crystal  space group  case  experiment  method  remark  result
Ag2MnGeSe4  I-42m  -  -  DFT (LDA)  doubtful: it includes the strain energy of another functional's geometry  energy of formation -0.06 eV per atom
epsilon-Ti2N  P42/mnm  -  volume = 12.37 Å³/atom (diffraction)  DFT-r2SCAN  -  volume 12.3 Å³ per atom
Mn12Si5  R32  -  -  PET-OMat-S (machine-learned potential)  -  volume 11.7 Å³ per atom
Hf3Co6B3Si2Ge  Fmm2  -  -  DFT-HSE06  -  density of states within about 0.4 eV of the Fermi level 0.266 states/eV per atom
Zn6SnSSe6  R3m  -  -  DFT-r2SCAN  -  density 4.642 g/cm³; mean distance to the nearest neighbour 2.400 Å; lattice constant a 3.993 Å; lattice constant c 79.01 Å; mean distance from the Zn site to its 6 nearest neighbours 3.116 Å
Co2AgS4  Fd-3m  -  -  SCAN  doubtful: it includes the strain energy of another functional's geometry  energy of formation -0.47 eV per atom
Sr2Ge3Se8  C2/m  at 4 GPa  -  HSEsol  -  computed band gap 0.35 eV
CaSnCl4  C2/m  +2.4% biaxial strain in the (100) plane  -  rev-vdW-DF2  -  volume 29.1 Å³ per atom